Simulation summary

formula, space group, case, expt., theory, remark, result
Cs4PbCTe, No. 160, -, -, PBE, -, density 3.562 g/cm³; mean distance to the nearest neighbour 3.258 Å; lattice constant a 6.201 Å; lattice constant c 36.90 Å; mean distance from the Cs site to its first shell of neighbours 3.838 Å
NaHg3, No. 221, -, -, PET-MAD-S 1.6 (machine-learned potential), -, shear modulus (Hill average) 4.93 GPa; Young's modulus (Hill average) 13.88 GPa; elastic constant C11 27.44 GPa; elastic constant C12 23.51 GPa; elastic constant C44 8.97 GPa; Poisson's ratio (Hill average) 0.407
TaNbO5, P2/m, "+1% biaxial strain in the (100) plane, other dimensions held", -, r²SCAN, -, theoretical band gap 2.18 eV
ordered Ga0.6Al0.4P0.2As0.8, No. 160, "+2% [0001] uniaxial strain, lateral dimensions fixed", -, MACE-MPA-0+D3(BJ) (machine-learned potential), -, "energy relative to the unstrained cell 4.084 meV/atom; uniaxial stress, positive in tension 2.885 GPa"
Nb4Te3, No. 166, cell parameters taken from Bi4Te3, -, PBEsol, -, density of states within about 0.2 eV of the Fermi level 0.818 states/eV per atom
ordered Hf0.75Ti0.25Se2, No. 65, -, -, PW91, doubtful, density of states within about 0.4 eV of the Fermi level 0.484 states/eV per atom
ordered Mg0.375Cd0.5Hg0.125Se, No. 6, "+2% biaxial strain parallel to (010), zero out-of-plane strain", -, B3LYP, -, theoretical smallest direct gap 2.080 eV
L12 Ag3In, -, -0.8% equibiaxial strain in (111), -, PBE, -, lowest optical phonon at the zone centre (negative if imaginary) 85.25 cm⁻¹
alpha-LiH2N, I-4, -3% biaxial strain in the (110) plane, "unstrained LiH2N (tetragonal lithium amide, I-4): highest zone-centre phonon 3324 cm⁻¹ (powder, Raman microscopy)", PBEsol, without LO-TO splitting, top optical phonon 3405 cm⁻¹
cadmium metastannate, No. 12, -2.4% equibiaxial strain in (001), -, PBEsol, doubtful, hole mass (harmonic mean over directions) 3.617 m_e
AuTe2I, Pmma, +1.2% biaxial strain in the (001) plane, -, r²SCAN, -, "energy relative to the unstrained cell 1.821 meV/atom; mean in-plane stress, positive in tension 0.741 GPa"
Au2CuSn3, No. 193, -, -, PET-MAD-S 1.6 (machine-learned potential), -, volume 21.6 Å³ per atom